First-principles data

- Ag5SbS4 [C2/m, #12]: DFT-PBEsol volume 19.2 Å^3/atom [experiment: Ag5SbS4 (Cmc21): volume 20.87 Å³/atom (diffraction)]
- AgZn2AlTe4 [I-42m, #121]: DFT-PBEsol volume 28.9 Å^3/atom
- SrGa6 [P4/mmm, #123]: DFT-PBEsol volume 20.4 Å^3/atom
- UCoSb2 [P4/nmm]: PET-OMat-S (machine-learned potential) (remark: not the ground state) volume 21.4 Å^3/atom